Computed values

AgCuGa<sub>2</sub>Se<sub>4</sub> [I-42m] | vdW-DF-cx | volume 24 Å³/atom
ordered Sn<sub>0.3</sub>Si<sub>0.7</sub> [I-4m2], P = 1 GPa | HSE06 | volume 24 Å³/atom
Tl2CaGeS4 [I-42m] | AM05 | volume 25 Å³/atom
ordered PbSi<sub>0.5</sub>Ge<sub>1.5</sub> [Cm] | PET-OMAD-S (machine-learned potential) | volume 28 Å³/atom
CaAg2 [Imma], -3% biaxial strain in the (010) plane | PBEsol | volume 22 Å³/atom [measured: unstrained CaAg2 (Imma): volume 23.05 Å³/atom (diffraction)]
Ti<sub>3</sub>Co<sub>2</sub>PtGe<sub>3</sub> [R32] | r²SCAN | volume 14 Å³/atom
CrPd<sub>2</sub>Zn [Fmmm] | PBEsol | volume 14 Å³/atom
Ti<sub>4</sub>PtZn [Cmmm] | BLYP | volume 17 Å³/atom
Sr<sub>3</sub>MgO [Pm-3m] | HSE06 | volume 30 Å³/atom
MgCu2SiS4 [Pmn21], -1.2% biaxial strain in the (010) plane | SCAN+rVV10 | volume 18 Å³/atom [measured: unstrained MgCu2SiS4 (Pmn21): volume 18.83 Å³/atom (293 K, diffraction)]
NbZr<sub>3</sub>C<sub>4</sub> [Pmmm] | vdW-DF2 | volume 13 Å³/atom
Ba<sub>8</sub>SiGe<sub>3</sub>O<sub>16</sub> [Pm] | rigid-ion Morse (force field) | volume 17 Å³/atom
TaAl [Cmmm] | MS1 | volume 16 Å³/atom
ZrSnO<sub>4</sub> [Cmmm] | r²SCAN | volume 13 Å³/atom
NaCdBi [F-43m] | r²SCAN | volume 30 Å³/atom
tetragonal scheelite BiVO<sub>4</sub>, uniaxial strain ε = +2% along [001] | r²SCAN | volume 13 Å³/atom [measured: unstrained BiVO4 (Pbcn): volume 13.51 Å³/atom (diffraction)]
Hf<sub>2</sub>ZrTe<sub>4</sub>SSe [Cm] | BEEF-vdW | volume 31 Å³/atom
LaSeO<sub>3</sub>F [P2<sub>1</sub>/m] | SevenNet-l3i5+D3(BJ) (machine-learned potential) | volume 19 Å³/atom
Mo<sub>2</sub>C [P-3m1] | BEEF-vdW | volume 13 Å³/atom
Mg<sub>2</sub>Sb<sub>2</sub>O<sub>7</sub> [C2/m] | MACE-MPA-0 (machine-learned potential) | volume 14 Å³/atom
FrMnBr<sub>2</sub>Cl [Cmcm] | HSE06 (remark: not the ground state) | volume 34 Å³/atom
IrPt<sub>4</sub> [I4/m], uniaxial strain ε = -1% along [110] | MS-PBEl | volume 15 Å³/atom
MnPb4 [Im-3m] | PBEsol | volume 28 Å³/atom
SnGe<sub>2</sub>SiO<sub>8</sub> [P-4] | MACE-MPA-0 (machine-learned potential) | volume 18 Å³/atom